DFT results

## rhombohedral Pd₂Zn₃ (No. 166)
HSE06 hybrid DFT results
N(E) within ~0.2 eV of E_F: 0.153 states/eV per atom

## monoclinic ordered Hg₀.₅Zn₀.₅Se₀.₇₅Te₀.₂₅ (No. 5)
Stillinger-Weber (force field) results
highest Gamma-point phonon wavenumber of the calculated cell: 309.9 cm^-1

## trigonal Cd₂OS (No. 156), at 1 GPa
WC results
calculated energy gap: 0.00 eV

## cubic HgTe (No. 216), -4.5% biaxial strain in the (001) plane, other dimensions held
DFT-LDA results
E_strained − E_unstrained: 48.67 meV per atom
average of the two in-plane principal stresses (tension taken as positive): -5.663 GPa

## SnGeSi6 (Pmm2), at 3 GPa
MVS results
calculated lowest direct band-gap energy E_dir: 0.595 eV

## tetragonal Pt₂ScSn (No. 139)
DFT (PBEsol) results
mean atomic volume: 17.4 Å3/atom
experiment: Pt2ScSn (Fm-3m): volume 17.28 Å³/atom (diffraction)

## Na2AgPO4 (I-42m)
r2SCAN0+SOC results
calculated energy gap: 4.36 eV

## tetragonal AgBiOSe (No. 129), -1.5% biaxial strain in the (110) plane
HSE06 hybrid DFT results
lowest optical phonon frequency at Γ (imaginary shown as negative): 21.85 cm^-1